Crystal, Symmetry, Theory, Electronic part of the relative permittivity at the r²SCAN level, measured
PtSnSe, P213, r2SCAN meta-GGA, 21.37, -
CaGe3O4, P-62c, r2SCAN meta-GGA, 5.17, -
AgHgGaS3, Cm, r2SCAN meta-GGA, 7.61, -
GaGeSe, R-3m, r2SCAN meta-GGA, 8.74, -
ordered Sb2Se1.5S1.5, P21/m, r2SCAN meta-GGA, 12.35, -
Cu2BeSiTe4, I-4, r2SCAN meta-GGA, 10.48, -
ordered Mg0.5Cd0.5O, P3m1, r2SCAN meta-GGA, 3.92, -
double perovskite Ba2MgWO6, Fm-3m, r2SCAN meta-GGA, 4.22, -
LaNb7O12, P21/c, r2SCAN meta-GGA, 9.78, -
MgCd2ZnTe4, I-4, r2SCAN meta-GGA, 6.80, -
NaInS2, Pna21, r2SCAN meta-GGA, 4.12, -
ScAlN2, Pna21, r2SCAN meta-GGA, 5.36, -
GaSb-I, -, r2SCAN meta-GGA, 15.16, electronic permittivity = 14.4 (optical dielectric constant)
Cu2Al2Te3Se, C2, r2SCAN meta-GGA, 8.25, -
orthorhombic Sb2Se3, Pnma, r2SCAN meta-GGA, 14.94, "electronic permittivity = 14.5 (Sb2S3 type, single crystal, in the basal plane, 90 K, infrared reflectivity)"
Ba2NdTaO6, Fm-3m, r2SCAN meta-GGA, 4.30, -
ZnGa2GeN4, Pmn21, r2SCAN meta-GGA, 5.46, -
Pb2Ti3O8, C2/m, r2SCAN meta-GGA, 5.72, -
ordered InTe0.5S2.5, P1, r2SCAN meta-GGA, 6.27, -
Ag2HgGeSe2S2, C2, r2SCAN meta-GGA, 8.66, -
Cu2Al2SeS3, C2, r2SCAN meta-GGA, 6.23, -
cristobalite-like BPO4, -, r2SCAN meta-GGA, 2.53, "electronic permittivity = 2.7 (tetragonal I-4, single crystal, in the basal plane, 300 K, FTIR reflectivity)"
Mg2GeSiN4, Pmn21, r2SCAN meta-GGA, 4.39, -
AgIn2SbTe2, I-4m2, r2SCAN meta-GGA, 12.89, -